First-principles data

orthorhombic Pd2Pt2Si [Cmmm]
functional: DFT-r2SCAN
volume: 15.3 Å³/atom

33R-silicon carbide [R3m], (10-10) plane strained biaxially by +2.4%
functional: DFT-PBEsol
volume: 10.8 Å³/atom
measured: unstrained SiC (P3m1): volume = 10.35 Å³/atom (diffraction)

tetragonal neodymium cuprate [I4/mmm], at 6 GPa
functional: PET-OMat-S (machine-learned potential)
volume: 13.3 Å³/atom
measured: Nd2CuO4 (I4/mmm) at ambient pressure: volume = 13.57 Å³/atom (293 K, diffraction)

CeAu2Ga2 [I4/mmm]
functional: OFR2
volume: 19.9 Å³/atom

orthorhombic GaB3N4 [Imm2], at 2 GPa
functional: r2SCAN+D3(BJ)
volume: 9.9 Å³/atom

orthorhombic Ti2Mo2CN [Imm2], (100) plane strained biaxially by -3%
functional: optB88-vdW
volume: 12.3 Å³/atom

tetragonal HfTiCu [P4/nmm], (110) plane strained biaxially by +0.75%
functional: DFT-r2SCAN
volume: 16.9 Å³/atom

ε-iron monosilicide, +3% uniaxial strain parallel to [110]
functional: DFT-PBEsol
volume: 11.0 Å³/atom